Computed values

Task: estimate the HSE12s result for a 2D form of V2Sn3Se10 (C2/m, no. 12) (2 layers thick).
Answer: calculated band gap 0.0 eV

Q: What does DFT (r2SCAN) give for a (100)-oriented WCrB2 surface (I41md, no. 109) (d_slab = 4.5 Å) (remark: doubtful)?
A: The calculated band gap is 0.0 eV.

Q: What does HSE12 give for a (11-20)-oriented AgCl surface (R3m, no. 160) (d_slab = 4.2 Å)?
A: The calculated band gap is 3.8 eV.
In the lab, bulk AgCl (Fm-3m) shows a band gap of 3.25 eV (0 K, indirect).

Task: estimate the hybrid DFT (HSE06) result for a (010)-oriented TaPt2Si3 surface (Pmc21, no. 26) (d_slab = 9.3 Å).
Answer: calculated band gap 0.0 eV

Task: estimate the DFT (LDA) result for a 2D form of ZrSn2PtSe8 (C2, no. 5) (2 layers thick).
Answer: calculated band gap 0.8 eV

Q: What does WC give for WRhAl2 (Cmmm, no. 65)?
A: The calculated band gap is 0.0 eV.

Q: What does DFT (PBEsol) give for PtSn4 (P4/nbm, no. 125)?
A: The calculated band gap is 0.0 eV.
Measurements on PtSn4 (orthorhombic PtSn4 type, Ccce) find a band gap of 0 eV (metallic, no gap).

Task: estimate the DFT (PBEsol) result for a (010)-oriented CdZnO2 surface (Cmc21, no. 36) (d_slab = 12.6 Å) (remark: doubtful: the gap is so narrow that the bands may be crossed or inverted).
Answer: calculated band gap 0.0 eV

Task: estimate the hybrid DFT (HSE06) result for Cd2OSe (Cmc21, no. 36) (remark: doubtful).
Answer: calculated band gap 0.3 eV

Q: What does TASK give for a (100)-oriented Ta2AlO6 surface (P42/mnm, no. 136) (d_slab = 4.6 Å)?
A: The calculated band gap is 0.0 eV.

Task: estimate the PBEsol+DMFT result for a (110)-oriented CrIr surface (P4/mmm, no. 123) (d_slab = 9.3 Å).
Answer: calculated band gap 0.0 eV

Q: What does DFT (r2SCAN) give for the (100) surface of Ti3PdAl2 (Cmmm) (7.6 Å film)?
A: The calculated band gap is 0.0 eV.

Q: What does r2SCANh give for BiAs7Se12 (Pm, no. 6)?
A: The calculated band gap is 1.2 eV.

Task: estimate the hybrid DFT (HSE06) result for a (100) film of TaW4Mo4 (about 10 Å thick (on the ordered crystal's own axes)).
Answer: calculated band gap 0.0 eV

Q: What does hybrid DFT (HSE06) give for the (11-20) surface of BaAuGe (P-6m2) (4.4 Å film)?
A: The calculated band gap is 0.0 eV.

Q: What does HSE12 give for a (100)-oriented TlHfSe2Cl surface (P21/m, no. 11) (d_slab = 8.2 Å)?
A: The calculated band gap is 2.7 eV.

Task: estimate the DFT (r2SCAN) result for ZrTiAs2 (P-3m1, no. 164).
Answer: calculated band gap 0.0 eV

Q: What does TASK give for a sheet of CrAlSe3 (P21/m) (1 layer)?
A: The calculated band gap is 0.9 eV.

Q: What does hybrid DFT (HSE06) give for Cs2AgFeCl6 (Fm-3m, no. 225) (remark: not the ground state)?
A: The calculated band gap is 2.0 eV.
In the lab, Cs2AgFeCl6 (Fm-3m) shows a band gap of 1.55 eV.

Q: What does HISS give for the (101) surface of Y3CuZn2 (P4/mmm) (13.2 Å film)?
A: The calculated band gap is 0.0 eV.

Task: estimate the TASK result for PdSnS4 (P-1, no. 2).
Answer: calculated band gap 0.8 eV

Task: estimate the hybrid DFT (HSE06) result for Ca4AgAu2Bi (R-3m, no. 166).
Answer: calculated band gap 0.0 eV

Task: estimate the DFT (LDA) result for a thin film exposing the (110) face of CaYIr (≈7-Å-thick layer) (remark: doubtful: the gap is so narrow that the bands may be crossed or inverted).
Answer: calculated band gap 0.1 eV

Q: What does rMS-RPBEl give for Y2Hf4C3N3 (P2/m)?
A: The calculated band gap is 0.0 eV.

Q: What does hybrid DFT (HSE06) give for the (100) surface of Cs4TeHI (I4mm) (11.3 Å film)?
A: The calculated band gap is 2.0 eV.

Task: estimate the DFT (r2SCAN) result for a (100)-oriented RhGeO4 surface (Cmmm, no. 65) (d_slab = 12.6 Å).
Answer: calculated band gap 0.0 eV

Task: estimate the HISS result for Mg2CdZn2Se5 (R3m, no. 160).
Answer: calculated band gap 2.6 eV

Q: What does WC give for a (100)-oriented CoNi2Cu surface (I4/mmm, no. 139) (d_slab = 5.2 Å)?
A: The calculated band gap is 0.0 eV.

Q: What does HISS+SOC give for a (100)-oriented Y2Pt2Sn surface (P4/mbm, no. 127) (d_slab = 3.8 Å)?
A: The calculated band gap is 0.0 eV.

Q: What does DFT (r2SCAN) give for LuLi3Ag2 (C2/m, no. 12)?
A: The calculated band gap is 0.0 eV.

Q: What does DFT (r2SCAN) give for a (110)-oriented ZnInSn surface (F-43m, no. 216) (d_slab = 18.6 Å)?
A: The calculated band gap is 0.0 eV.

Task: estimate the vdW-DF-C09 result for a (001)-oriented HfCoGe surface (Pnma, no. 62) (d_slab = 14.2 Å).
Answer: calculated band gap 0.0 eV